Calculated properties

FeMnYO4 [P2_1/c] / HSE06 / theoretical band gap 2.15 eV
rocksaline WMgN2 / TASK / theoretical band gap 1.27 eV
LiLuO2 [I41/amd] / DD-r2SCANH with spin-orbit coupling / theoretical band gap 7.18 eV
YLaSi2B2O10 [Pc] / HSE06 / theoretical band gap 7.15 eV
W3Te2Se4 [C2/m] / r2SCAN / theoretical band gap 0.00 eV
Cd2PI [I-42d] / HSE06 / theoretical band gap 1.99 eV
Ga2Ta2C [P6_3/mmc] / r2SCAN / theoretical band gap 0.00 eV
In7TlP8 [R3m] / r2SCAN+rVV10 / theoretical band gap 0.00 eV
Y3K2BO4N2 [R-3m] / DD-r2SCANH with spin-orbit coupling / theoretical band gap 5.67 eV
Ru11BrClO47 [P1] / optB86b-vdW / theoretical band gap 1.68 eV
HfLu2K2O6 [C2/m] / HSE06 / theoretical band gap 5.74 eV
FrPaS3 [Pm-3m] / DD-r2SCANH with spin-orbit coupling / theoretical band gap 1.95 eV
sodium ferrate(VI) [Cmcm] / r2SCAN+U+rVV10 / theoretical band gap 1.83 eV
Li2CrO4 [Fd-3m] / HSE06 / theoretical band gap 3.63 eV
orthorhombic silver gallium disulfide / HSE06+D3 / theoretical band gap 2.49 eV [measured: AgGaS2 (Pna21): band gap = 2.7 eV (nanostructure, 295 K, optical absorption)]
LaNiO3 [R-3c] / r2SCAN / theoretical band gap 0.00 eV [measured: band gap = 0 eV (a metal, no gap)]